{"formula": "TlHgInBr3Cl3", "sg": "P1", "xc": "LAK", "remark": "doubtful", "mean electron mass [electron masses]": 1.34}
{"formula": "Hf4Ti2OsRu", "sg": "P4/mmm", "xc": "SevenNet-l3i5 (machine-learned potential)", "volume [Å³ per atom]": 18.3}
{"formula": "MgTi2Ir2", "case": "(101) thin film, about 11 Å thick (on the ordered crystal's own axes), with Rh for the outermost Ir", "xc": "r2SCAN", "density of states within about 0.2 eV of the Fermi level [states/eV per atom]": 0.678}
{"formula": "AgCdInSe3", "sg": "Cm", "case": "(010) facet, 10.7 Å film", "xc": "HSE06", "computed smallest direct gap [eV]": 1.813}
{"formula": "Ni2PdCd4", "sg": "I4/mmm", "xc": "PBEsol", "density of states within about 0.4 eV of the Fermi level [states/eV per atom]": 0.434}
{"formula": "Ru4Zn2GaGe", "sg": "P4/mmm", "case": "neutral Ge on the Ru site, 32-atom cell, from the pure elements", "xc": "optB88-vdW", "remark": "doubtful: it includes the strain energy of another functional's geometry", "defect formation energy [eV]": 1.03}
{"formula": "Rb2Al2Se3S", "sg": "P1", "xc": "r2SCAN", "shear modulus (Hill average) [GPa]": 8.15, "Young's modulus (Hill average) [GPa]": 20.97, "Poisson's ratio (Hill average)": 0.287, "longitudinal speed of sound in a polycrystal [km/s]": 2.881, "transverse speed of sound in a polycrystal [km/s]": 1.575, "elastic Debye temperature [K]": 166.1}
{"formula": "La14InSn", "sg": "P4/mmm", "case": "neutral La vacancy (site 1 of 5), 32-atom cell", "xc": "PBEsol", "density of states within about 0.4 eV of the Fermi level [states/eV per atom]": 1.378}
{"formula": "Zr3Ir", "sg": "I-42m", "case": "(100) facet, 13.3 Å film", "xc": "HSE06", "computed band gap [eV]": 0.00, "experiment": "bulk Zr3Ir (I-42m): band gap 0 eV (a metal, no gap)"}
{"formula": "ZrGa2Al", "sg": "I-4m2", "xc": "MACE-MPA-0 (machine-learned potential)", "elastic constant C44 [GPa]": 67.04, "Poisson's ratio (Hill average)": 0.188, "longitudinal speed of sound in a polycrystal [km/s]": 5.665, "transverse speed of sound in a polycrystal [km/s]": 3.512, "elastic Debye temperature [K]": 446.7}
{"formula": "CaNiIn2", "case": "(001) film, about 8 Å thick", "xc": "r2SCAN", "work function [eV]": 3.95}
{"formula": "HfW2RuO8", "sg": "Cmm2", "case": "(010) facet, 10.3 Å film", "xc": "PBEsol", "work function [eV]": 4.28}
{"formula": "L12 Pt3Ag", "sg": "Pm-3m", "xc": "mBEEF", "density of states within about 0.4 eV of the Fermi level [states/eV per atom]": 0.814}
{"formula": "ZrTe", "sg": "P-6m2", "case": "I substituting for Te, 1 in 18", "xc": "r2SCAN", "lattice constant a [Å]": 3.809, "lattice constant c [Å]": 3.868, "mean distance from the doped site to its 6 nearest neighbours [Å]": 2.959, "change in volume per atom [%]": 0.169}
{"formula": "HfCrRuAl", "sg": "F-43m", "xc": "PBEsol", "Poisson's ratio (Hill average)": 0.263, "longitudinal speed of sound in a polycrystal [km/s]": 5.609, "transverse speed of sound in a polycrystal [km/s]": 3.180, "elastic Debye temperature [K]": 426.1}
{"formula": "CuPtF6", "sg": "R-3", "xc": "WC", "density of states within about 0.4 eV of the Fermi level [states/eV per atom]": 0.406, "spin polarisation near the Fermi level [%]": -77.13, "largest spin moment on one atom [μB]": 0.615}